Computed values

When PbMn2F6 [P-31m] (spins alternating (11-20) planes) is calculated with GGA-PBEsol, the volume is 15.3 Å³/atom.

We ran r²SCAN on RbKH2S2O6 [P1] (-1.5% uniaxial strain along [001]) and found that its volume is 14.1 Å³/atom.

We ran r²SCAN on PdNiCo$_{6}$ [Pm] and found that its volume is 11.3 Å³/atom.

When Ca$_{5}$BaO$_{6}$ [C2/m] is calculated with rigid-ion Morse (force field), the volume is 14.7 Å³/atom.

When IrGe [Pnma] is calculated with PET-OMAD-S (machine-learned potential), the volume is 15.4 Å³/atom. In the lab, IrGe (Pnma) shows a volume of 15.37 Å³/atom (diffraction).

We ran MACE-MPA-0 (machine-learned potential) on Bi$_{2}$ZnO$_{4}$ [C2/m] and found that its volume is 16.7 Å³/atom.

When AuAgRb$_{8}$Br$_{6}$ [Immm] is calculated with PET-OMAD-S (machine-learned potential), the volume is 40.8 Å³/atom.

When Ta4NbMo5 [P4/mmm] is calculated with r²SCAN, the volume is 16.7 Å³/atom.